Calculated properties

SnGeO4 in P21/c, (010) surface, 9.4 Å film by PBE -> valence band maximum below the vacuum level 8.0 eV
Bi2Te3 (dibismuth tritelluride), isolated sheet by r²SCAN -> electron affinity 4.4 eV
orthorhombic zinc germanium dinitride in #33 by HSE06@PBE -> theoretical Eg 3.3 eV [experiment: band gap 3.2 eV (powder, diffuse reflectance at room temperature)]
In2AlNP2 in #156, (11-20) surface, 5.8 Å thick film by PBEsol -> valence band maximum below the vacuum level 5.2 eV
Zr2AlC MAX phase by r²SCAN -> average volume per atom 17 Å^3/atom
Ta2VCo6Ni3 in R3m by SevenNet-0 (machine-learned potential) -> K0 227 GPa
Cs6OBr3Cl in R-3c by PBEsol -> ΔEf -1.7 eV/atom
Cu3Al2 in #12, (001) surface, 4.2 Å thick film by PBE -> E_vac − EF 4.3 eV
In3GaP4 in #156 by r²SCAN -> lattice constant a 4.087 Å, unit cell dimension c 26.97 Å
Pt2GeSi in Pmn21 by r²SCAN -> lattice constant a 3.634 Å, b-axis lattice constant 5.742 Å, unit cell dimension c 6.040 Å
SiO2 (silicon(IV) oxide) in #82 by PBE+D3 (remark: doubtful: it includes the strain energy of another functional's geometry) -> ΔEf -2.6 eV/atom [experiment: SiO2 (α-quartz, P3121): formation enthalpy -217.5 kcal/mol (rotating-bomb calorimetry)]
WMoSe2Te2 in #31, isolated sheet, 2-layer by r²SCAN+rVV10 (remark: doubtful) -> E_vac − EF 4.5 eV